Calculated properties

B2 RuV, uniaxial strain ∥ [111]: +1.2% | CHGNet 0.3.0 (machine-learned potential) | E(ε) − E(0): 0.564 meV/atom | tension-positive uniaxial stress: 0.874 GPa
C6H2Cl2N2O [P212121] | r²SCAN+D3(BJ) (remark: doubtful) | harmonic mean of the directional hole effective masses: 7.514 m₀
Ac2ClNO [P3m1] | r2SCAN | lowest zone-center optical phonon frequency (negative if imaginary): 82.78 cm⁻¹
zinc-blende CdSe [F-43m], uniaxial strain ∥ [111]: +2.25% | PBEsol | V/N: 28 A^3/atom [experimental value: unstrained CdSe (P63mc): volume 28.05 Å³/atom (diffraction)]
AuCu2GaMg4 [R-3m] | PBEsol | density of states within about 0.2 eV of the Fermi energy: 0.277 states/eV per atom
CdLa2Rh3 [R-3m] | PBEsol | formation energy from the elements: -0.5 eV per atom
Ge2NiP3 [Cm] | PBEsol | reflectance at 589 nm: 41.72 % | n(589 nm): 3.714 | extinction coefficient at 589 nm: 1.808 | n(193 nm): 1.283 | extinction coefficient at 193 nm: 2.480
C8H8OS2 [P-1] | r²SCAN+D3(BJ) | harmonic mean of the directional hole effective masses: 4.223 m₀
Mg5MnPt6 [Immm] | SevenNet-0 (machine-learned potential) (remark: not the ground state) | formation energy from the elements: -0.8 eV per atom
Sr6LiMgIn4 [C2/m], -1.5% uniaxial strain along [100] | r2SCAN | maximum first-shell bond length around indium: 3.578 Å
Ba2BiBr [R-3m], (0001) biaxial strain, ε = -2% | HSE06 | V/N: 43 A^3/atom
Sc5Pt4In [P4/mmm] | PET-OMat-S (machine-learned potential) | Hill shear modulus: 41.28 GPa | VRH-averaged elastic modulus E: 110.1 GPa | C11: 160.8 GPa | C12: 88.84 GPa | C13: 90.47 GPa | C33: 133.9 GPa
F5Ta [P4/n] | rev-vdW-DF2 | effective mass of electrons: 2.51 m₀
Pt3Ta2 [Cmcm] | PET-MAD-S 1.6 (machine-learned potential) | V/N: 16 A^3/atom
wurtzite TeZn, uniaxial strain ∥ [11-20]: -2% | r2SCAN | effective mass of electrons: 0.12 m₀ [experimental value: unstrained TeZn (cubic, F-43m): electron mass 0.122 m_e]
CoCu2GaSe4 [I-42m] | HSE06 | magnetization M: 0.3 Bohr magnetons per atom
FH11Y4 [Cm] | r2SCAN | mean distance between the yttrium site and the 11 closest atoms: 2.292 Å
Mg2Hg2Se3S [Pm] | r²SCAN+rVV10 | strong-absorption edge at α = 10 × 10⁴ cm⁻¹: 2.208 eV | reflectance at 589 nm: 23.48 % | n(589 nm): 2.816 | extinction coefficient at 589 nm: 0.397 | n(193 nm): 2.284 | extinction coefficient at 193 nm: 1.452
AlNi2PtSc4 [R-3m] | r²SCAN+rVV10 | density of states within about 0.2 eV of the Fermi energy: 0.613 states/eV per atom
AuMgRuTa [F-43m] | HSE03 | density of states within about 0.2 eV of the Fermi energy: 0.589 states/eV per atom | average vF: 4.637 10⁵ m/s
GaPd2Zr [P63/mmc] | PBEsol | formation energy from the elements: -0.8 eV per atom
Ag2La5Sn [I4/mcm] | PET-OMat-S (machine-learned potential) | formation energy from the elements: -0.4 eV per atom
cubic FeLaO3 | TM | density of states within about 0.2 eV of the Fermi energy: 0.536 states/eV per atom | electron spin polarization in an energy window around EF: -66.92 % | maximum site-projected spin moment: 2.425 μB [experimental value: FeLaO3 (Pnma): ordered moment 3.77 μB (powder, for Fe, time-of-flight neutron diffraction)]
AgHgLa2 [Fm-3m] | r2SCAN | average vF: 4.035 10⁵ m/s | Hill shear modulus: 16.24 GPa | VRH-averaged elastic modulus E: 44.37 GPa | C11: 67.70 GPa | C12: 48.81 GPa | C44: 23.35 GPa